Y(OH)3 (P63/m): theory against experiment

Density. Calculations give 4.131 g/cm³ with DFT-LDA and 3.74 g/cm³ with DFT (PBE). In the lab it is 3.9 g/cm³ and 3.81 g/cm³ (hexagonal).

Volume. Calculations give 8.036 Å³/atom with DFT-LDA, 8.89 Å³/atom with DFT (PBE) and 8.826 Å³/atom with MACE-MPA-0 (machine-learned potential). Measurements give 8.59 Å³/atom (diffraction).